Simulation summary

| compound | symmetry | case | theory | remark | result | observed |
|---|---|---|---|---|---|---|
| C11b MoSi2 | - | +1% isotropic strain within the (110) plane | CHGNet 0.3.0 (machine-learned potential) | - | total energy per atom referenced to zero strain 1.648 meV/atom; average of the two in-plane principal stresses (tension taken as positive) 2.092 GPa | - |
| tetragonal Sr2PbTiO6 | P4/mmm | - | RPBE | doubtful: it includes the strain energy of another functional's geometry | formation enthalpy -2.1 eV atom⁻¹ | - |
| rhombohedral YSc2In2N5 | R-3m | -1% isotropic strain within the (0001) plane | MACE-MPA-0 (machine-learned potential) | - | total energy per atom referenced to zero strain 3.156 meV/atom; average of the two in-plane principal stresses (tension taken as positive) -4.039 GPa | - |
| trigonal PtSeTe | P3m1 | - | PBE+D3(BJ) | - | formation enthalpy -0.4 eV atom⁻¹ | - |
| tetragonal MnFeRh2 | P4/mmm | - | MACE-MPA-0 (machine-learned potential) | - | formation enthalpy -0.1 eV atom⁻¹ | - |
| TiPtAl2 | Pmc21 | - | PBEsol | - | volume per atom 15 Å³/atom | - |
| trigonal RbAu3PI | P3m1 | - | HSE06 | - | computed energy gap 0.7 eV | - |
| orthorhombic CsNbWO6 | Imma | +3% isotropic strain within the (100) plane | PBEsol | doubtful | directional harmonic mean hole mass ⟨1/mh*⟩⁻¹ 1.668 m₀ | - |
| stannite Cu2CoSiS4 | - | - | PBEsol | - | density of electronic states g(E) within roughly 0.4 eV on either side of the Fermi level 0.424 states/eV per atom; largest local magnetic moment (spin contribution) 1.876 Bohr magnetons | - |
| rhombohedral Ce2SnPbO6 | R3 | - | PBEsol | doubtful | directional harmonic mean hole mass ⟨1/mh*⟩⁻¹ 1.922 m₀ | - |
| orthorhombic Ag3Zn3Sn2 | Pmm2 | - | PBE | - | unit-cell parameter a 4.496 Å; unit-cell parameter b 5.966 Å; lattice parameter c 5.816 Å; volumetric mass density 8.061 g/cm3; average nearest-neighbor distance 2.834 Å | - |
| monoclinic Al2SiGeO7 | Cm | - | MACE-MPA-0+D3(BJ) (machine-learned potential) | - | min. optical phonon freq. at Γ (imag. as negative) 22.49 cm⁻¹ | - |
| ZrSi3N4 | R-3m | - | SevenNet-l3i5 (machine-learned potential) | without LO-TO splitting | maximum zone-center phonon frequency (no LO-TO splitting) 700 cm⁻¹ | - |
| rhombohedral Li2SbBiO6 | R3 | - | PBEsol | - | volumetric mass density 6.136 g/cm3; average nearest-neighbor distance 2.032 Å; unit-cell parameter a 5.349 Å; lattice parameter c 14.44 Å; average distance from the Sb site to its 6 nearest neighbors 2.012 Å | - |
| WC-type NbN | - | - | PBE | - | density of electronic states g(E) within roughly 0.2 eV on either side of the Fermi level 0.114 states/eV per atom; energy relative to the P63/mmc (form 1) phase -189.8 meV/atom | - |
| antiferrodistortive SrTiO3 | - | - | LDA | - | static relative permittivity 312 | static permittivity 20000 (tetragonal perovskite, 4 K, low-temperature saturation value, quantum paraelectric) |
| CrFeB8 | P2/m | +3% uniaxial strain along [100], other dimensions held | MACE-MPA-0 (machine-learned potential) | - | total energy per atom referenced to zero strain 9.860 meV/atom; stress along the uniaxial loading direction (positive for tension) 13.94 GPa | - |
| Co3Ni2Pd | P-3m1 | - | SevenNet-l3i5 (machine-learned potential) | - | Hill-averaged shear modulus GH 78.52 GPa; polycrystalline Young's modulus (Hill) 213.6 GPa; C11 385.8 GPa; C12 191.8 GPa; C13 175.4 GPa; C33 433.8 GPa | - |
| orthorhombic TiRuO4 | Cmmm | +2.4% shear deformation between [001] and [010] | CHGNet 0.3.0 (machine-learned potential) | - | total energy per atom referenced to zero strain 0.397 meV/atom; shear stress component 0.932 GPa | - |
| tetragonal ordered Cs0.5Rb0.5Cl0.5I0.5 | P4mm | -2.4% isotropic strain within the (001) plane | r2SCAN | doubtful | directional harmonic mean hole mass ⟨1/mh*⟩⁻¹ 1.217 m₀ | - |
| tetragonal PbRuO2S | P4/mmm | - | PBEsol | - | computed energy gap 0.0 eV | - |
| trigonal ordered W0.5Mo0.5SSe | P3m1 | - | r²SCAN0 | - | computed energy gap 1.4 eV | W0.5Mo0.5SSe (alloy, P63/mmc): optical gap 1.74 eV (nanostructure, UV-Vis absorbance) |
| monoclinic ordered In0.25Ga0.75N | Pm | uniaxially strained by +1% along [010] | GFN1-xTB (tight binding) | - | total energy per atom referenced to zero strain 0.557 meV/atom; stress along the uniaxial loading direction (positive for tension) 1.256 GPa | - |
| monoclinic ordered Ge0.25Sn0.5Si0.25O2 | C2/m | - | MACE-MPA-0 (machine-learned potential) | - | min. optical phonon freq. at Γ (imag. as negative) 125.4 cm⁻¹ | - |